First-principles data

* NbTa$_2$N$_3$ [No. 187]: PET-OMat-S (machine-learned potential) (remark: without LO-TO splitting) highest zone-center phonon 552 cm-1
* ScSbSe$_2$Te [No. 10]: PET-MAD-S 1.6+D3(BJ) (machine-learned potential) formation energy -0.9 eV/atom
* InS [P63/mmc]: HSE06 hybrid DFT theoretical smallest direct gap 1.667 eV [measured: InS (β, orthorhombic): smallest direct gap 2.58 eV]
* TiSi [No. 65], initial space group Cmmm: DFT (PBEsol) (remark: doubtful: it includes the strain energy of another functional's geometry) energy relative to the Pnma structure 233.4 meV/atom
* CsTlOs4O12 [I-4m2]: SevenNet-0 (machine-learned potential) (remark: doubtful) lowest optical phonon at the zone centre (negative if imaginary) -37.09 cm⁻¹
* Sn$_3$ZrS$_8$, free-standing 2D crystal, isotropic in-plane strain of +2.4%: r2SCAN meta-GGA mean distance to the nearest neighbour 2.589 Å, height between the outermost atoms 2.893 Å, shortest distance from Zr to its first shell of neighbours 2.585 Å, longest distance from Zr to its first shell of neighbours 2.643 Å
* Sn$_5$Ge$_7$ [No. 5], (010) biaxial strain, ε = +1.5%: r2SCAN meta-GGA lattice constant a 9.030 Å, lattice constant b 8.880 Å, lattice constant c 7.655 Å, density 5.962 g/cm³, mean distance to the nearest neighbour 2.598 Å, shortest distance from Sn to its first shell of neighbours 2.679 Å
* SnTiCa$_2$O$_6$ [No. 87]: DFT (PBE) volume 12 Å³/atom
* Cs$_4$Ge$_3$S$_3$ [No. 42], under 0.5 GPa pressure: DFT (PBEsol) density of states within about 0.2 eV of the Fermi level 0.269 states/eV per atom
* TaInC$_2$ [No. 186], in the unit cell of InVC$_2$: PET-OMat-S+D3(BJ) (machine-learned potential) (remark: without LO-TO splitting) highest zone-center phonon 891 cm-1
* ordered Si$_{1.5}$Ge$_{0.5}$C [No. 36]: GFN1-xTB (tight binding) (remark: doubtful: it relaxed to a cell whose proportions differ from the given one's by over 8%) density of states within about 0.4 eV of the Fermi level 0.311 states/eV per atom
* CrAgS$_2$ [No. 160]: r2SCAN meta-GGA lattice constant a 3.528 Å, lattice constant c 20.36 Å, density 5.085 g/cm³, mean distance to the nearest neighbour 2.408 Å, shortest distance from Cr to its first shell of neighbours 2.389 Å, longest distance from Cr to its first shell of neighbours 2.445 Å [measured: a = 3.499, c = 20.549 Å (trigonal layered R3m, ceramic, 300 K, powder XRD)]
* NbSc$_2$PbO$_6$ [No. 155]: DFT (PBEsol) density of states within about 0.2 eV of the Fermi level 0.529 states/eV per atom
* 6H-SiC: r2SCAN+D3(BJ) (remark: doubtful: it includes the strain energy of another functional's geometry) energy relative to the P3m1 structure -0.06 meV/atom
* FeB4 [Pnnm], at 7.5 GPa: r2SCAN meta-GGA density of states within about 0.2 eV of the Fermi level 0.299 states/eV per atom
* ordered SnTe$_{0.5}$S$_{0.5}$Se, free-standing 2D crystal, isotropic in-plane strain of +0.75%: PW91 (remark: doubtful) work function 5.2 eV